optB86b-vdW predicts that PdCu4Mg3Zn (Fmm2) has a calculated bandgap of 0.0 eV.
r2SCAN gives CoNiSi4 (Pmmn) (+1.5% biaxial strain in the (100) plane) a unit cell dimension a of 3.718 Å, a lattice constant b of 5.423 Å, a lattice constant c of 7.649 Å, a crystal density of 4.951 g/cm^3, an average nearest-neighbour interatomic distance of 2.304 Å and a shortest Co–neighbor distance in the first coordination shell of 2.296 Å.
rev-vdW-DF2 predicts that VPtSe3Te (C2/m) has an average DOS within approximately ±0.4 eV of the Fermi level of 0.573 states/eV per atom, a spin polarization P close to the Fermi level of 46.31 % and a maximum spin magnetic moment on a single atom of 1.349 Bohr magnetons.
TASK gives PbNi2Cl6 (P-31m) a harmonic average of the effective mass of holes over crystal directions of 1.784 m_0 and a maximum spin magnetic moment on a single atom of 1.654 Bohr magnetons.
HSE12s+SOC predicts that Sc4PSe3 (I4/mmm) (on the lattice of Sc4AsSe3) has an average DOS within approximately ±0.2 eV of the Fermi level of 0.344 states/eV per atom.
PET-OMat-S (machine-learned potential) gives MoRuCoSi3 (Pmm2) a lowest zone-center optical phonon frequency (negative if imaginary) of 159.6 1/cm.
TM predicts that TiCoGe (P6_3mc) has a calculated bandgap of 0.0 eV.
r2SCAN predicts that LuCrO4 (I41/amd) (no spin) has an average DOS within approximately ±0.4 eV of the Fermi level of 0.780 states/eV per atom and an energy relative to the FM-initialized state of 378.6 meV per Cr atom.
HISS predicts that wurtzite zinc selenide (-2.25% uniaxial strain along [1-100], other dimensions held) has an electron effective mass of 0.15 m_0. Experiment gives unstrained ZnSe (phase not stated) an electron mass of 0.16 m_e (4.2 K, photoluminescence).
B3LYP gives Pb2GeS4 (P2_1/m) a calculated bandgap of 2.7 eV. When Pb2GeS4 (α, monoclinic, P21/c) is measured, the band gap is 2.29 eV.
HSE06 gives Y3Ru2Zn4 (C2/m) a volume of 20 Å³ per atom.
MS0 predicts that NaLiHgTe2 (I-4m2) has a calculated Eg^dir of 0.486 eV.
PBEsol gives YSc2InN (P4/mmm) a calculated bandgap of 0.0 eV.
PBEsol+D3(BJ) predicts that TlInCl6 (C2) has an electron effective mass of 0.97 m_0.
PET-MAD-S 1.6 (machine-learned potential) gives Tl-2212 (Ba2CaCu2Tl2O8) (at 12 GPa) a volume of 13 Å³ per atom. Measurements on Ba2CaCu2Tl2O8 (I4/mmm) at ambient pressure find a volume of 14.52 Å³/atom (diffraction).
PBEsol gives Au4Sn2BiSb (P2) a formation energy of -0.1 eV/atom.
HSE06 predicts that YCrRh6 (P4/mmm) has a formation energy of -0.2 eV/atom.
HSE06 predicts that ilmenite-type magnesium metagermanate (+1% uniaxial strain along [0001]) has an electron effective mass of 0.35 m_0.
PBEsol predicts that V2C (P-3m1) has a B0 of 235 GPa.
PBEsol gives Ca2CuF8 (C2/m) a maximum spin magnetic moment on a single atom of 0.507 Bohr magnetons.
r2SCAN predicts that SbAlO3 (Cm) has a calculated Eg^dir of 3.276 eV.
PBEsol predicts that Ca3LaPd4 (P4/mmm) has an elastic tensor component C33 of 87.99 GPa, an elastic tensor component C44 of 23.26 GPa, a ν_VRH of 0.321, a polycrystalline longitudinal sound velocity of 3.856 km s⁻¹, a S-wave velocity of the polycrystalline material of 1.980 km s⁻¹ and a Debye temperature from elastic wave velocities of 236.9 K.
PBEsol gives NpRh2Ge2 (I4/mmm) (+4.5% uniaxial strain along [001], other dimensions held) an average nearest-neighbour interatomic distance of 2.595 Å, a shortest Rh–neighbor distance in the first coordination shell of 2.455 Å and a maximum distance from Rh to its first-shell neighbors of 2.455 Å.
PET-OMat-S (machine-learned potential) predicts that Zr2TiWN4 (C2/m) (-1.5% biaxial strain in the (100) plane) has an E_strained − E_unstrained of 6.074 meV per atom and a mean biaxial stress (tension positive) of -5.879 GPa.